DFT results

Compound	Space group	System	Method	Remark	Result	experimental value
Li2TeO3	Cc	-1% (100) biaxial strain	PBE0@PBE	-	calculated smallest direct gap 4.957 eV	-
MoReTe4	P-6m2	at 2 GPa	rev-vdW-DF2	-	electronic density of states near the Fermi level (within about 0.2 eV) 0.620 states/eV per atom; spin polarisation near the Fermi level 11.55 %	-
Cs2Zn3N2Te	P6/mmm	-	DFT-PBE	-	average volume per atom 31 A^3/atom	-
rutile (TiO2)	-	+1.5% (001) biaxial strain	SCAN	-	calculated smallest direct gap 2.226 eV	unstrained TiO2 (rutile, P42/mnm): smallest direct gap 3.2 eV
SnSi4C5	R3m	+1% biaxial strain in the (0001) plane	PBE+D3	-	harmonic average of the effective mass of holes over crystal directions 0.616 m_e	-
LiRhPtBi	F-43m	-	RPBE	-	electronic density of states near the Fermi level (within about 0.2 eV) 0.882 states/eV per atom; average Fermi velocity 2.873 10⁵ m/s	-
ordered Mg0.5Zn0.5O	P-6m2	-	DFT-PBEsol	without LO-TO splitting	highest optical phonon frequency at Γ 507 1/cm	-
ordered Mg0.2Cd0.4Zn0.4Te	Imm2	ε_biax = +2% in the (001) plane, all other strains zero	DFT (LDA)	-	calculated smallest direct gap 0.928 eV	-
ordered MgHf0.5Zr0.5O3	I4/m	-	DFT-PBEsol	-	formation energy from the elements -2.9 eV/atom	-
ZrSiC2	P3m1	-	PW91	-	harmonic average of the effective mass of holes over crystal directions 0.847 m_e	-
beta′-ZnAg	-	-	MACE-MPA-0 (machine-learned potential)	-	shear modulus (VRH average) 19.88 GPa; E_Hill 55.44 GPa; elastic constant C11 92.99 GPa; elastic constant C12 84.50 GPa; elastic constant C44 47.83 GPa; Poisson's ratio νH in the Hill approximation 0.394	C11 101.9 GPa (ultrasonic pulse-echo data of Matsuo 1980), C44 54.8 GPa (ultrasonic pulse-echo data of Matsuo 1980)
tetragonal BaO2	I4/mmm	-	DFT-PBE	doubtful	harmonic average of the effective mass of holes over crystal directions 3.191 m_e	-